Task: estimate the HSE06 result for CaYMn2O6 (No. 26).
Answer: calculated bandgap energy 0.00 eV

Task: estimate the HSE06 result for MgGaBi (P3m1).
Answer: calculated bandgap energy 0.00 eV

Task: estimate the HSE06 result for NaC2O2 (P21/c).
Answer: calculated bandgap energy 4.06 eV

Task: estimate the r2SCAN result for Zr3TiMnRuO (No. 216).
Answer: calculated bandgap energy 0.00 eV

Task: estimate the r2SCAN result for TiV2In (Fm-3m).
Answer: calculated bandgap energy 0.00 eV

Q: What does PBEsol give for CrMn3Ga2 (No. 99)?
A: The calculated bandgap energy is 0.00 eV.

Task: estimate the r2SCAN result for NbV4Ga3 (No. 65).
Answer: calculated bandgap energy 0.00 eV

Q: What does r2SCAN+rVV10 give for AgTiF6 (P4/m)?
A: The calculated bandgap energy is 0.67 eV.

Task: estimate the r2SCAN+rVV10 result for CrVTe4 (P-6m2).
Answer: calculated bandgap energy 0.00 eV

Task: estimate the r2SCAN+U result for FeO2 (No. 122).
Answer: calculated bandgap energy 0.22 eV

Task: estimate the r2SCAN result for Li3Ni2As2Cl (I4/mmm).
Answer: calculated bandgap energy 0.00 eV

Q: What does r2SCAN+rVV10 give for LaGeNbSe5 (No. 2)?
A: The calculated bandgap energy is 0.00 eV.

Q: What does HSE06 give for Cu18Zn2O15 (No. 88)?
A: The calculated bandgap energy is 2.49 eV.

Task: estimate the HSE06 result for Mg3VO4 (No. 10).
Answer: calculated bandgap energy 3.37 eV

As measured, ScPO4 (I41/amd) has an optical gap of 7.5 eV (powder, exciton peak in VUV luminescence excitation spectrum).
Q: What does DD-r2SCANH give for scheelite-type ScPO4?
A: The calculated bandgap energy is 7.37 eV.

Task: estimate the r2SCAN+rVV10 result for Cu3AgPO2 (No. 1).
Answer: calculated bandgap energy 0.00 eV

Task: estimate the HSE06 result for BaLa4Si3O13 (No. 173).
Answer: calculated bandgap energy 6.47 eV

Task: estimate the GW (G0W0@r2SCAN) result for Na3Si3N5 (No. 2).
Answer: calculated bandgap energy 5.17 eV

Task: estimate the r2SCAN result for Cu5ScO4 (No. 14).
Answer: calculated bandgap energy 0.75 eV

Q: What does HSE06 give for NiScRhO5 (Cc)?
A: The calculated bandgap energy is 1.05 eV.

Task: estimate the r2SCAN result for Y3MoN5 (No. 60).
Answer: calculated bandgap energy 1.30 eV

Q: What does r2SCAN give for Sc3Ge2 (R3m)?
A: The calculated bandgap energy is 0.00 eV.

Q: What does HSE06 give for SrPrMn2As2N (No. 107) (remark: 4f levels left out)?
A: The calculated bandgap energy is 0.00 eV.

Q: What does r2SCAN+rVV10 give for YInHfTe5 (P21/m)?
A: The calculated bandgap energy is 0.81 eV.

Q: What does r2SCAN give for RbU2O6 (No. 99)?
A: The calculated bandgap energy is 0.51 eV.

Experiment gives CdTe (F-43m) a band gap of 1.45 eV (298 K).
Task: estimate the HSE06+D3 result for zinc-blende CdTe (F-43m).
Answer: calculated bandgap energy 1.70 eV

Task: estimate the r2SCAN+U+rVV10 result for Y2BiNiO6 (P1).
Answer: calculated bandgap energy 1.17 eV

Task: estimate the HSE06 result for CdBr3Cl2 (P-1).
Answer: calculated bandgap energy 2.65 eV

Q: What does HSE06 give for EuHfF7 (No. 4)?
A: The calculated bandgap energy is 5.11 eV.

Q: What does HSE06 give for Mg10MnBi6Te2 (No. 156)?
A: The calculated bandgap energy is 0.75 eV.

Q: What does r2SCAN give for CaRu2Se5 (No. 31)?
A: The calculated bandgap energy is 0.56 eV.

Q: What does HSE06 give for SrScZrAs3 (No. 11)?
A: The calculated bandgap energy is 0.00 eV.